Within r2SCANh, SrB<sub>4</sub>O<sub>7</sub> (strontium tetraborate) [Pmn2<sub>1</sub>, No. 31] is found to have an atomic volume of 8.3 A^3/atom. In the lab, it shows a volume of 8.37 Å³/atom (diffraction).
ErPO4 [I41/amd] was studied in RPBE, where its atomic volume equals 12.4 A^3/atom. Measurements on it find a volume of 11.73 Å³/atom (diffraction).
Within r2SCAN+rVV10, Bi<sub>2</sub>I<sub>4</sub>O<sub>13</sub> [P2<sub>1</sub>2<sub>1</sub>2<sub>1</sub>, No. 19] is found to have an atomic volume of 15.4 A^3/atom. In experiments on Bi2I4O13 (P212121), the volume is 15.62 Å³/atom (163 K, diffraction).
Within RPBE, chalcopyrite cadmium silicon arsenide is found to have an atomic volume of 25.5 A^3/atom.
Within DFT-r2SCAN, hausmannite (manganese(II,III) oxide) is found to have an atomic volume of 11.1 A^3/atom. In the lab, it shows a volume of 11.16 Å³/atom (diffraction).
KInS2 [C2/c] was studied in r2SCAN+D3, where its atomic volume equals 27.7 A^3/atom. In the lab, it shows a volume of 27.91 Å³/atom (diffraction).
Within DFT-r2SCAN, gamma'-Bi<sub>2</sub>MoO<sub>6</sub> is found to have an atomic volume of 15.2 A^3/atom. When Bi2MoO6 (Pca21) is measured, the volume is 13.59 Å³/atom (diffraction).
Within DFT-r2SCAN, TmAu<sub>2</sub> [I4/mmm, No. 139] is found to have an atomic volume of 20.0 A^3/atom. In the lab, TmAu2 (I4/mmm) shows a volume of 19.69 Å³/atom (diffraction).
Ru<sub>2</sub>TiSi [Fm-3m, No. 225] was studied in rev-vdW-DF2, where its atomic volume equals 13.3 A^3/atom.
rutile iridium oxide was studied in r2SCANh, where its atomic volume equals 10.6 A^3/atom. Measurements on it find a volume of 10.68 Å³/atom (diffraction).
La<sub>3</sub>S<sub>4</sub> [I-43d, No. 220] was studied in vdW-DF2, where its atomic volume equals 26.1 A^3/atom. Experiment gives it a volume of 23.52 Å³/atom (diffraction).
Within DFT (LDA), Cs₂TlAgBr₆ [Fm3̄m] is found to have an atomic volume of 31.7 A^3/atom.